Calculated properties

formula & symmetry & system & method & remark & result & measured \\
\hline
Fe$_{7}$Ge & No. 139 & - & PET-OMat-S (machine-learned potential) & - & lowest zone-center optical phonon frequency (negative if imaginary) 109.7 cm⁻¹ & - \\
paraelectric BaAl$_{2}$O$_{4}$ & - & -2.4% biaxial strain in the (0001) plane & mBJ & - & average electron effective mass 0.52 m_0 & - \\
YSi$_{2}$ & No. 12 & - & PET-MAD-S 1.6 (machine-learned potential) & - & heat of formation -0.6 eV/atom & - \\
Ti$_{5}$GeSi$_{2}$ & No. 140 & - & SevenNet-0 (machine-learned potential) & - & lowest zone-center optical phonon frequency (negative if imaginary) 118.3 cm⁻¹ & - \\
In$_{2}$Cu$_{2}$Hf$_{2}$Se$_{5}$S & No. 6 & +1.5% uniaxial strain along [100] & r2SCAN & - & strain energy per atom 0.409 meV atom⁻¹; uniaxial tensile stress (negative in compression) 0.400 GPa & - \\
Rh$_{4}$Cu$_{2}$In$_{2}$BC & No. 139 & +2.25% shear strain between [110] and [001] & r2SCAN & - & DOS near E$_{F}$ (about ±0.2 eV) 0.304 states/eV per atom; strain energy per atom 0.553 meV atom⁻¹; shear stress component 0.620 GPa & - \\
C$_{2}$H$_{6}$N$_{10}$S$_{2}$ & No. 2 & at 6 GPa & r2SCAN+D3(BJ) & - & distance from nitrogen to the furthest atom in its first coordination sphere 1.354 Å; relative volume variation -16.16 % & - \\
monoclinic AgCNS & - & -1.5% biaxial strain in the (100) plane & r2SCAN & - & computed bandgap 2.7 eV & AgCNS (C2/c): band gap = 3.4 eV (powder, nanostructure, diffuse reflectance) \\
β-Al$_{2}$TiO$_{5}$ & - & - & vdW-DF-C09 & - & orientationally averaged effective hole mass (harmonic average) 1.039 m_0 & - \\
Sc$_{5}$Co$_{4}$In & No. 123 & - & PET-OMat-S (machine-learned potential) & - & volume per atom 17 Å³ per atom & - \\
BaCu$_{3}$InS$_{4}$ & No. 40 & - & PET-OMat-S (machine-learned potential) & without LO-TO splitting & highest optical phonon frequency at Γ 323 cm⁻¹ & - \\
Pd$_{5}$SnGe & No. 123 & - & SCAN & - & DOS near E$_{F}$ (about ±0.2 eV) 0.163 states/eV per atom & - \\
Co$_{2}$Ga$_{2}$Ge & No. 164 & -1% biaxial strain in the (0001) plane & PBEsol & - & DOS near E$_{F}$ (about ±0.2 eV) 0.635 states/eV per atom; strain energy per atom 2.929 meV atom⁻¹; average in-plane stress (tensile positive) -3.416 GPa & - \\
Y8C2BiPb3 & Amm2 & +1.6% biaxial strain in the (001) plane, other dimensions held & HSE06 & - & DOS near E$_{F}$ (about ±0.4 eV) 0.383 states/eV per atom & - \\
Mg$_{6}$S$_{5}$Te & No. 146 & - & r2SCAN & - & crystal density 2.487 g/cm3; ⟨d$_{NN}$⟩ 2.476 Å; lattice parameter a 7.118 Å; lattice constant c 19.80 Å; mean distance d$_{avg}$ of the 4 nearest atoms from the Mg site 2.509 Å & - \\
C$_{8}$H$_{4}$N$_{2}$ & No. 14 & at 0.5 GPa & DD-RSH-CAM & - & computed bandgap 5.8 eV & - \\
Bi$_{3}$SbV$_{4}$O$_{16}$ & No. 3 & - & r2SCAN & - & lattice parameter a 5.016 Å; unit-cell parameter b 12.00 Å; lattice constant c 5.298 Å; crystal density 6.292 g/cm3; ⟨d$_{NN}$⟩ 1.818 Å; cell angle beta (conventional cell) 90.19 degrees & - \\
Os4Al & I4/m & - & PBEsol & - & volume per atom 14 Å³ per atom & - \\
WTiSSe$_{3}$ & No. 12 & at 1.5 GPa & rev-vdW-DF2 & - & volume per atom 20 Å³ per atom & - \\
Sr$_{4}$Zn & No. 139 & +1.2% biaxial strain in the (100) plane & PET-OMAD-S (machine-learned potential) & - & strain energy per atom 1.396 meV atom⁻¹; average in-plane stress (tensile positive) 0.436 GPa & - \\
CuCd2AlTe4 & I-42m & - & PBEsol & doubtful & mean high-frequency relative permittivity 9.740; directionally averaged long-wavelength refractive index 3.121 & - \\
LiYbSe$_{2}$ & No. 166 & - & HSEsol & without LO-TO splitting & highest optical phonon frequency at Γ 264 cm⁻¹ & - \\
MgZn$_{7}$Te$_{8}$ & No. 121 & - & PET-OMAD-S (machine-learned potential) & - & lowest zone-center optical phonon frequency (negative if imaginary) 44.98 cm⁻¹ & - \\
Mg$_{4}$Ta$_{2}$Pd$_{3}$Pt$_{3}$ & No. 123 & - & PBEsol & - & bulk modulus B$_{0}$ 145 GPa & - \\
manganese dihydride & Fm$\bar{3}$m, #225 & - & PBEsol & - & magnetization M 0.8 μB/atom & - \\
Cd$_{4}$Hg$_{2}$S$_{5}$Se & No. 156 & - & r2SCAN & - & lattice parameter a 4.209 Å; lattice constant c 20.56 Å; crystal density 5.737 g/cm3; ⟨d$_{NN}$⟩ 2.567 Å & - \\
KReBr$_{6}$ & No. 148 & -2% biaxial strain in the (0001) plane & PET-OMat-S (machine-learned potential) & - & strain energy per atom 1.306 meV atom⁻¹; average in-plane stress (tensile positive) -0.305 GPa & - \\
MgTe & F-43m & +0.5% biaxial strain in the (110) plane & WC & - & computed bandgap 2.3 eV & unstrained MgTe (F-43m): band gap = 3.5 eV (quoted in the Experimental column of Table 1) \\
WMoO$_{6}$ & No. 156 & P3m1 order with 33% unlike pairs & r2SCAN & - & volume per atom 14 Å³ per atom & - \\
Fe$_{2}$CoPt$_{3}$ & No. 10 & - & optPBE-vdW & - & heat of formation -0.2 eV/atom & - \\
CoPd$_{2}$Ni$_{6}$ & No. 12 & - & PBEsol+DMFT & - & largest long-lived d-shell local moment in the paramagnetic state 1.618 μB; maximum equal-time d-shell moment 1.881 μB; quasiparticle mass enhancement 3.147 & - \\
Hf$_{5}$ZrMnCd$_{5}$ & No. 44 & - & HSE06 & doubtful: it includes the strain energy of another functional's geometry & heat of formation 0.1 eV/atom & - \\